Calculated properties

With r2SCAN meta-GGA, we obtain for a (001)-oriented surface of α-cristobalite SiO2 (film thickness 8.9 Å) a calculated band gap of 4.3 eV. When bulk SiO2 (phase not stated) is measured, the band gap is 9.0 eV (indirect). Calculations on a (100)-oriented surface of petříčekite (CuSe2) (film thickness 7.5 Å) with DFT-LDA yield a calculated band gap of 0.0 eV. In the lab, bulk CuSe2 (Pa-3) shows a band gap of 0 eV (a metal, no gap). With PBE+D3(BJ), we obtain for Al2NP (space group Pmc21) a calculated band gap of 0.6 eV. With HSE06@PBE, we obtain for ZrO2 (space group Pca21, #29) a calculated band gap of 5.9 eV. When ZrO2 (phase not stated) is measured, the band gap is 5.8 eV (indirect).